Computed values

CdLi2S4Si (I-4, no. 82) / r2SCAN meta-GGA / volume: 21 Å³ per atom
AlGaSe3 (R-3c, no. 167) / PET-MAD-S 1.6 (machine-learned potential) / volume: 22 Å³ per atom
ordered W0.5Mo0.5O3 (Cmm2, no. 35), initial structure: Cmm2, variant 1 / SCAN / volume: 14 Å³ per atom
Mg5Cd2O7 (I4/mmm), -3% biaxial strain in the (001) plane / DFT (PBE) / volume: 11 Å³ per atom
As3Ba4 (I-43d, no. 220), uniaxial strain ε = -4.5% along [001] / DFT (PBEsol) / volume: 33 Å³ per atom
Bi2Ga2GeTe7 (P3m1, no. 156), pressurized to 1.5 GPa / rev-vdW-DF2 / volume: 29 Å³ per atom
ordered W0.5Mo0.5SSe (P3m1, no. 156) / GFN1-xTB (tight binding) / volume: 18 Å³ per atom
IrPdPt2Si4 (Pm, no. 6), uniaxial strain ε = +1.5% along [001] / MACE-MPA-0 (machine-learned potential) / volume: 15 Å³ per atom
ordered Sn0.5Ge0.5 (Cm, no. 8), biaxially strained by +1% in the (001) plane / DFT (PBE) / volume: 24 Å³ per atom
NiAgSi4 (P4/mmm), -2% biaxial strain in the (001) plane / SevenNet-0 (machine-learned potential) / volume: 16 Å³ per atom
GeLi8O6 (R-3, no. 148), biaxially strained by -0.8% in the (0001) plane / rigid-ion Morse (force field) / volume: 8 Å³ per atom [experiment: unstrained GeLi8O6 (P63cm): volume = 9.37 Å³/atom (diffraction)]
Co2MnPt (P4mm, no. 99) / DFT (PBE) / volume: 13 Å³ per atom
CSi3 (P3m1, no. 156), uniaxial strain ε = +0.5% along [0001] / PET-OMAD-S (machine-learned potential) / volume: 15 Å³ per atom
magnesium hafnate (I4/mcm, no. 140) / SevenNet-0 (machine-learned potential) / volume: 12 Å³ per atom
CoSiTi (P-62m, no. 189) / PET-OMat-S (machine-learned potential) / volume: 13 Å³ per atom
ordered Cd0.25Zn0.75S0.5Se0.5 (P3m1, no. 156), pressurized to 8 GPa / DFT (PBE) / volume: 21 Å³ per atom
strontium titanate (P4mm, no. 99), pressurized to 20 GPa / rigid-ion Morse (force field) / volume: 11 Å³ per atom [experiment: SrTiO3 (Pm-3m) at ambient pressure: volume = 11.91 Å³/atom (diffraction)]
CHgOZr (P3m1, no. 156) / DFT (PBEsol) / volume: 17 Å³ per atom
Ag2GeMgTe4 (I-4, no. 82), biaxially strained by -2.4% in the (001) plane / DFT (PBEsol) / volume: 30 Å³ per atom
C (Fd-3m), -2% biaxial strain in the (001) plane / CHGNet 0.3.0 (machine-learned potential) / volume: 6 Å³ per atom [experiment: unstrained C (Fd-3m): volume = 5.67 Å³/atom (diffraction)]
ordered Hf0.5Zr0.5SSe (P3m1, no. 156), biaxially strained by +2.4% in the (0001) plane / LDA+SOC / volume: 23 Å³ per atom
tetragonal diplatinum silicide / DFT (PBE) / volume: 16 Å³ per atom [experiment: volume = 15.49 Å³/atom (diffraction)]
AlAu (Pnma, no. 62) / PET-MAD-S 1.6 (machine-learned potential) / volume: 17 Å³ per atom
ordered In0.5Al0.5As0.5Sb0.5 (P3m1, no. 156) / PET-MAD-S 1.6 (machine-learned potential) / volume: 29 Å³ per atom